First-principles data

Crystal, Symmetry, System, observed, Theory, Theoretical smallest direct gap [eV]
Al10P8SbAs, Pm, on the lattice of Ga10P8SbAs, -, PBE+D3, 0.415
ordered RbBr0.5I0.5, P4/mmm, on the lattice of Cs2BrI, -, HSE, 4.725
Ca2SnTeO6, C2/m, +1% biaxial strain in the (001) plane, -, GGA-PBE, 1.875
ordered Mg0.25Zn0.75S, P3m1, +2% biaxial strain in the (0001) plane, "Mg0.25Zn0.75S (alloy, P63mc): band gap 3.95 eV (film, 300 K, optical transmission)", HSEsol, 3.364
zincblende copper(I) bromide, -, +0.8% uniaxial strain along [110], "unstrained CuBr (cubic, F-43m): band gap 2.94 eV (293 K)", GFN1-xTB (tight binding), 2.177
BaSnS3, R3m, on the lattice of SrSnS3, -, GGA-PBE, 0.738
CdSnO2, P4/nmm, -, -, DFT-LDA, 1.149
Li2TiF6 (lithium hexafluorotitanate), P42/mnm, -3% biaxial strain in the (001) plane, -, GGA-PBE, 4.587
InAuS3, Cc, +1.5% biaxial strain in the (001) plane, -, DFT-LDA, 1.483
SrSnO2, P21/m, +2.25% shear strain between [001] and [010], -, SCAN, 2.183
t-barium tetrafluorostannate, -, -, -, HSE06@PBE, 4.443
Li3BiO4, Pmn21, -, -, RPBE, 1.315